DD-RSH-CAM gives a magnesium substitutional on copper in potassium copper niobium selenide (KCu₂NbSe₄) (Ama2, No. 40) (4a site at (0, 0, 0.26)) a donor level (+1/0) above Ev of 1.72 eV, a donor level (+1/0) below Ec of 1.01 eV, an acceptor level (0/-1) above Ev of 2.13 eV and an acceptor level (0/-1) below Ec of 0.60 eV. r2SCAN gives the Sc-Ir-Pd-Sn compound Sc₃IrPd₂Sn₃ (P6̄2m, No. 189) a magnitude of CQ(Ir) of 522 MHz and a highest Ir NQR frequency of 261 MHz. r2SCAN+rVV10 predicts that Ca3PI3 (I4132) (at 600 K) has a median MFP of heat-carrying phonons of 21 nm and a thermal-conductivity-weighted median phonon lifetime of 13 ps. r2SCAN+rVV10 predicts that rubidium gold scandium telluride (RbAuScTe₃) (P2₁/m, No. 11) has a Vzz(Au) of -12.2 ×10²¹ V/m² and a gold electric field gradient (EFG) asymmetry parameter of 0.13. r2SCAN+rVV10 shifted to the HSE06 gap predicts that potassium silver zinc chloride (KAgZnCl₅) (C2/c, No. 15) has an α_dir(589 nm) of 11 per μm. r2SCAN predicts that Au-197 Mossbauer data on Ba-Au-In-Sn compound BaAuInSn₂ (I4mm, No. 107) has an Au quadrupole splitting of -0.66 mm/s, a Vzz(Au) of -6.20 ×10²¹ V/m² and a gold electric field gradient (EFG) asymmetry parameter of 0.00. r2SCAN with HSE06 band edges predicts that a nitrogen substitutional on oxygen in calcium titanium oxide (Ca₂TiO₄) (Pnma, No. 62) (4c lattice site at (0.05, 0.25, 0.72) in reduced coordinates) has a number of singly occupied orbitals in the +2 charge state of 1. r2SCAN + SOC predicts that magnesium indium vanadium sulfide (Mg₂In₃VS₈) (R3̄m, No. 166) has a magnetocrystalline anisotropy constant of 0.0067 MJ/m³ and a magnetocrystalline anisotropy energy of 0.013 meV per magnetic atom. r2SCAN + SOC gives the V-Ru-Pt compound V₄Ru₃Pt₂ (C2/m, No. 12) a mL(Pt) with the spin axis along [0.82 0 1] of -0.004 μB and an orbital moment μL of Pt for b-axis magnetisation of -0.010 μB. HSE06 predicts that valence-band holes in Pr-Pt compound PrPt₂ (Fd3̄m, No. 227) has a Seebeck coefficient at 900 K and a carrier concentration of 1e+18 cm⁻³ of 24 μV/K, a Seebeck coefficient at 900 K and a carrier concentration of 1e+19 cm⁻³ of 24 μV/K, a Seebeck coefficient at 900 K and a carrier concentration of 1e+20 cm⁻³ of 24 μV/K and a Seebeck coefficient at 900 K and a carrier concentration of 1e+21 cm⁻³ of 29 μV/K. HSE06 + SOC gives holes in SnS2 (Fd-3m) a Seebeck coefficient at 600 K and a carrier concentration of 1e+18 cm⁻³ of 813 μV/K, a Seebeck coefficient at 600 K and a carrier concentration of 1e+19 cm⁻³ of 615 μV/K, a Seebeck coefficient at 600 K and a carrier concentration of 1e+20 cm⁻³ of 417 μV/K and a Seebeck coefficient at 600 K and a carrier concentration of 1e+21 cm⁻³ of 221 μV/K. r2SCAN with HSE06 band edges gives antimony on the germanium site in AgGeSbO₅ (C2/c, No. 15) (at the allowed chemical potentials that minimize its formation energy) (remark: further charges may be stable) a defect formation energy of the +1 charge state for EF at the valence band edge of -0.33 eV and a defect formation energy of the -1 charge state for EF at the valence band edge of 3.73 eV. r2SCAN gives 4H-SrMnO₃ an AFM ordering temperature (TN) of 206 K, a mean-field transition temperature TMF of 345 K, a θCW of -387 K, an energy width of the spin-wave spectrum of 61 meV and a fastest spin-wave speed of 18 km s⁻¹. As measured, it has a Néel temperature of 278 K. r2SCAN + SOC gives the Sc-Mn-Zn compound Sc₄MnZn₃ (P4/mmm, No. 123) a Mn orbital magnetic moment (spin quantization axis along c) of 0.013 μB and an orbital moment of Mn for a-axis magnetisation of 0.013 μB. HSE06 predicts that a nickel substitutional on tin in stannite-type Cu₂ZnSnS₄ has a double acceptor level (-1/-2) above Ev of 0.65 eV and a double acceptor level (-1/-2) below Ec of 0.51 eV. r2SCAN gives the Ti-Co-Ni compound Ti₄CoNi (F4̄3m, No. 216) a modulus of rigidity of 44.3 GPa and a universal anisotropy index A^U of 0.25. r2SCAN+rVV10 shifted to the HSE06 gap predicts that lithium scandium iodide (LiSc₂I₆) (P1̄, No. 2) has an α_dir(589 nm) of 5.0 per μm. r2SCAN+rVV10 predicts that potassium oxide (K₃O) (R3̄, No. 148) has a net magnetic moment μ of 0.00 μB per atom. r2SCAN+rVV10 with HSE06 band edges predicts that the tetragonal SnO (001)/cubic PbSe (100) heterojunction (remark: this method missed its lab check) has a VBO (SnO − PbSe) of 0.01 eV and a CBO (SnO − PbSe) of 0.09 eV. r2SCAN+U gives szomolnokite (FeSO4·H2O) (C2/c) (at 300 K) an a-axis phonon thermal conductivity κph of 4.0 W/m-K, a κL along b of 3.4 W/m-K and a lattice thermal conductivity along the c axis of 3.2 W/m-K. r2SCAN+rVV10 with HSE06 band edges gives the pyrite-type PtAs₂ (100)/orthorhombic MoO₃ (100) heterojunction (remark: this method missed its lab check) a CBO (PtAs₂ − MoO₃) of -0.16 eV. r2SCAN predicts that Ba₃InRuIrO₉ (P6₃mc, No. 186) has a Vzz(Ir) of 38.7 ×10²¹ V/m², an iridium electric field gradient (EFG) asymmetry parameter of 0.07, a magnitude of CQ(Ir) of 764 MHz and a highest Ir NQR frequency of 382 MHz. r2SCAN predicts that sodium lithium iridium hydride (Na₂LiIrH₆) (P3̄m1, No. 164) has a Vzz(Ir) of 2.13 ×10²¹ V/m², an iridium electric field gradient (EFG) asymmetry parameter of 0.00, a magnitude of CQ(Ir) of 41.9 MHz and a highest Ir NQR frequency of 21.0 MHz. r2SCAN + SOC predicts that electrons in the conduction band of potassium indium bromide (KInBr₃) (P3̄, No. 147) has a Seebeck coefficient at 300 K and a carrier concentration of 1e+21 cm⁻³ of -15 μV/K.